Calculated properties

α-MgH2 in P42/mnm / GGA-PBEsol / V/N: 10.0 A^3/atom [experiment: volume = 10.27 Å³/atom (diffraction)]
t-ZrO<sub>2</sub>, at 5 GPa / DFT-LDA / V/N: 10.6 A^3/atom [experiment: ZrO2 (P42/nmc) at ambient pressure: volume = 11.16 Å³/atom (diffraction)]
CrB-type NbB in Cmcm / r²SCAN / V/N: 11.4 A^3/atom [experiment: volume = 11.39 Å³/atom (diffraction)]
lime (CaO), at 4 GPa / PET-OMAD-S (machine-learned potential) / V/N: 13.1 A^3/atom [experiment: CaO (Fm-3m) at ambient pressure: volume = 13.92 Å³/atom (300 K, diffraction)]
δ-TiH<sub>2</sub>, at 1.5 GPa / SCAN / V/N: 7.0 A^3/atom [experiment: TiH2 (Fm-3m) at ambient pressure: volume = 7.25 Å³/atom (diffraction)]
Be in P6<sub>3</sub>/mmc, #194, -2.4% uniaxial strain along [0001] / MACE-MPA-0 (machine-learned potential) / V/N: 7.7 A^3/atom [experiment: unstrained Be (P63/mmc): volume = 8.11 Å³/atom (diffraction)]
hcp Cd in P6<sub>3</sub>/mmc, #194, +0.8% uniaxial strain along [0001] / GGA-PBE / V/N: 23.0 A^3/atom [experiment: unstrained Cd (P63/mmc): volume = 21.59 Å³/atom (diffraction)]
Hg2SSe in P3m1 / PET-OMAD-S (machine-learned potential) / V/N: 27.0 A^3/atom
rhombohedral Bi in R-3m, #166 / r2SCAN+D3(BJ) / V/N: 35.4 A^3/atom [experiment: volume = 35.38 Å³/atom (diffraction)]
CsAu in Pm-3m, #221 / PBE+D3(BJ) / V/N: 38.4 A^3/atom [experiment: volume = 38.71 Å³/atom (diffraction)]
CaPbS<sub>2</sub> in P4/mmm, #123 / GGA-PBE / V/N: 25.3 A^3/atom
Nb<sub>2</sub>ZrTiN<sub>4</sub> in P4mm, #99 / GGA-PBEsol / V/N: 10.6 A^3/atom
antifluorite Na<sub>2</sub>Se in Fm-3m, #225 / PET-OMAD-S (machine-learned potential) / V/N: 26.0 A^3/atom [experiment: volume = 26.31 Å³/atom (diffraction)]
RhCuAl2 in P4/mmm / GGA-PBEsol / V/N: 13.0 A^3/atom
L12 Ag<sub>3</sub>In / r2SCAN+D3(BJ) / V/N: 18.0 A^3/atom [experiment: volume = 17.79 Å³/atom (diffraction)]
TiTaW2 in P4/mmm / PET-OMat-S (machine-learned potential) / V/N: 16.6 A^3/atom
3C-SiC in F-43m, #216, +2% uniaxial strain along [001] / PET-OMAD-S (machine-learned potential) / V/N: 10.4 A^3/atom [experiment: unstrained SiC (F-43m): volume = 10.35 Å³/atom (diffraction)]
cubic BAs, +1.5% biaxial strain in the (001) plane / PBE+D4 / V/N: 13.8 A^3/atom [experiment: unstrained BAs (F-43m): volume = 13.63 Å³/atom (diffraction)]
InSb-I / GGA-PBE / V/N: 36.4 A^3/atom [experiment: volume = 34.12 Å³/atom (diffraction)]
rock-salt NbC in Fm-3m / SevenNet-0 (machine-learned potential) / V/N: 11.4 A^3/atom [experiment: volume = 11.16 Å³/atom (diffraction)]
rocksalt PbSe, +1.5% biaxial strain in the (001) plane / GFN1-xTB (tight binding) / V/N: 26.8 A^3/atom [experiment: unstrained PbSe (Fm-3m): volume = 28.45 Å³/atom (120 K, diffraction)]
NbRuRhCu in P4mm, #99 / GGA-PBEsol / V/N: 14.0 A^3/atom
galena (PbS) / DFT-LDA / V/N: 24.5 A^3/atom [experiment: volume = 25.86 Å³/atom (120 K, diffraction)]
BP in P6<sub>3</sub>/mmc, #194 / GGA-PBEsol / V/N: 10.1 A^3/atom [experiment: BP (F-43m): volume = 11.68 Å³/atom (diffraction)]